DFT results

Compound, Space group, System, Functional, Remark, Result, measured
Ba5(BO3)3F, Pnma, -, rev-vdW-DF2, -, volume 16.1 Å³ per atom, "volume 16.12 Å³/atom (293 K, diffraction)"
paraelectric SbSI, Pnma, -, PBE+D3, -, elastic constant C33 33.1 GPa; elastic constant C44 24.7 GPa; elastic constant C66 10.6 GPa, -
sinoite (disilicon dinitride oxide), -, -, r²SCAN, -, elastic constant C33 338 GPa; elastic constant C44 144 GPa; elastic constant C66 79.4 GPa, -
rutile iron(II) fluoride, P42/mnm, -, HSE, -, theoretical least direct gap 3.81 eV, -
SmBiW2O9, Pnma, -, revPBE, -, volume 15.1 Å³ per atom, "volume 14.09 Å³/atom (293 K, diffraction)"
cubic CsPbCl3, Pm-3m, -, B3LYP, -, lattice constant a 5.793 Å, a = 5.605 Å (cubic)
orthorhombic lanthanum gallate, -, -, GGA-PBE, -, volume 12.2 Å³ per atom, volume 11.78 Å³/atom (diffraction)
xenotime holmium phosphate, -, -, revTPSS, 4f levels left out, theoretical band gap 6.22 eV, -
calcite-type iron carbonate, -, -, GGA-PBE, -, volume 9.9 Å³ per atom, volume 9.75 Å³/atom (diffraction)
FeSi-type osmium monosilicide, -, -, r²SCAN, -, formation energy -0.37 eV per atom, formation enthalpy -65.2 kJ/mol (298 K)
skutterudite CeRu4Sb12, -, -, PBE+D3, in its own antiferromagnetic order, net magnetic moment 0.00 μB per atom, -
orthorhombic palladium diselenide, -, -, SCAN, -, lattice constant a 5.734 Å; lattice constant b 5.873 Å; lattice constant c 8.153 Å, "a = 5.77, b = 5.91, c = 7.73 Å (orthorhombic puckered pentagonal layered, single crystal, 300 K, Pbca setting, single-crystal X-ray diffraction, on the paper's own axes)"
gamma-copper(I) bromide, -, -, GGA-PBE, "of the electrons alone, at long wavelengths", refractive index 2.51; birefringence 0.000, refractive index 2.16 (at 535 nm)
YbTe (ytterbium telluride), Fm-3m, -, "PBEsol, Reuss's bound at 300 K, on the crystal relaxed again in that", -, bulk modulus 43 GPa, bulk modulus 46 GPa
klockmannite copper(II) selenide, -, -, B3LYP, -, theoretical band gap 0.00 eV, -
Mg7Si4O14(OH)2, C2, -, r2SCAN+D4, -, formation energy -2.89 eV per atom, -
Ba6Al4(B6O13)(B6O14)(BO3)2, P-1, -, optB88-vdW, -, lattice constant a 7.046 Å; lattice constant b 13.906 Å; lattice constant c 14.782 Å; cell angle α 86.38 degrees; cell angle β 89.05 degrees; cell angle γ 83.34 degrees, -
CdI2-type cobalt(II) iodide, -, -, rev-vdW-DF2, -, lattice constant a 3.869 Å; lattice constant c 6.266 Å, "a = 3.96, c = 6.65 Å (CdI2 type)"
h-holmium manganite, -, -, BLYP, 4f levels left out, theoretical least direct gap 0.69 eV, "optical gap 1.35 eV (powder, absorption edge)"
euclase (BeAlSiO4(OH)), -, -, HSE06+D3, -, isotropic shear modulus 102 GPa; isotropic Young's modulus 253 GPa; isotropic Poisson's ratio 0.237; elastic constant C11 302 GPa; elastic constant C12 88.6 GPa; elastic constant C13 106 GPa, -
Na2SO3 (sodium sulfite), P-3, -, revPBE+D3, -, volume 13.1 Å³ per atom, volume 13.10 Å³/atom (diffraction)
LiF, Fm-3m, on the r2SCAN structure, AFQMC, -, cohesive energy 4.45 eV per atom, cohesive energy 4.42 eV per atom (NaCl type)
V2CAs, P63/mmc, -, GGA-PBEsol, -, net magnetic moment 0.00 μB per atom, -
RbTi2(PO4)3, R-3c, -, optB86b-vdW, -, lattice constant a 8.344 Å; lattice constant c 23.788 Å, "a = 8.29, c = 23.53 Å (295 K, diffraction)"